scandium niobate (F-43m, cubic); DD-r2SCANH; calculated band gap 8.8 eV [observed: ScNbO4 (monoclinic wolframite-type, P2/c): band gap = 4.8 eV (powder, UV-vis diffuse reflectance)]